Simulation summary

Formula & Symmetry & Functional & Remark & Result & measured \\
\hline
Sr$_{2}$MnO$_{4}$ & P2$_{1}$/c, monoclinic & r2SCAN+U & - & G 31.9 GPa; modulus of elasticity in tension 84.7 GPa; Poisson's ratio 0.33; D$_{calc}$ 4.71 g/cm3; bulk modulus 79.0 GPa; A$_{U}$ 1.1 & Sr2MnO4 (layered perovskite, I4/mmm): bulk modulus = 129 GPa (quoted from earlier high-pressure experiment) \\
Na$_{2}$PdBr$_{6}$ & P2$_{1}$/c, monoclinic & r2SCAN+rVV10 & - & electron effective mass along b 1.5 mₑ; effective mass of electrons at an angle of 7° to the normal of the ab plane 2.0 mₑ; m$_{e}$* (7° from [100]) 2.4 mₑ & - \\
KCeI$_{4}$ & C2/m, monoclinic & r2SCAN+rVV10 & - & 3p-projected electron count per K site in the occupied bands 6.0; occupied K 3p band center relative to the valence band maximum -13.61 eV; 5d-projected electron count per Ce site in the occupied bands 1.7; 4f-projected electron count per Ce site in the occupied bands 1.2; occupied Ce 4f band center relative to the valence band maximum -0.19 eV; 5p-projected electron count per I site in the occupied bands 5.4 & - \\
CaZn$_{2}$Ga$_{2}$ & I4/mmm, tetragonal & r2SCAN meta-GGA & metallic, and in good metals electrons carry most of the heat & ratio of bulk to shear moduli (K/G) 1.96; speed of longitudinal sound waves 4.42 km s⁻¹; v$_{t}$ 2.44 km s⁻¹; average sound speed v$_{avg}$ 2.72 km s⁻¹; Debye temperature 304 K; amorphous limit of the lattice thermal conductivity 0.73 W/mK & - \\
Ni$_{2}$Ge & P$\bar{3}$m1, trigonal & r2SCAN meta-GGA & - & volume 11.8 Å³/atom & - \\
CaAg$_{2}$Sn$_{2}$ & C2/m, monoclinic & r2SCAN meta-GGA & - & interband contribution to ε$_{2}$ at 0.5 eV 26; interband contribution to ε$_{2}$ at 0.75 eV 22; interband contribution to ε$_{2}$ at 1 eV 19; interband contribution to ε$_{2}$ at 1.25 eV 11; interband contribution to ε$_{2}$ at 1.5 eV 10; interband contribution to ε$_{2}$ at 2 eV 12 & - \\
Na$_{2}$BaSrBr$_{6}$ & R3, rhombohedral & r2SCAN+rVV10 & - & volume 33.8 Å³/atom & - \\
Sc3CuZn2 & Cmmm & r2SCAN meta-GGA & - & Sc–Cu nearest-neighbor distance 2.80 Å; Sc–Zn nearest-neighbor distance 2.86 Å & - \\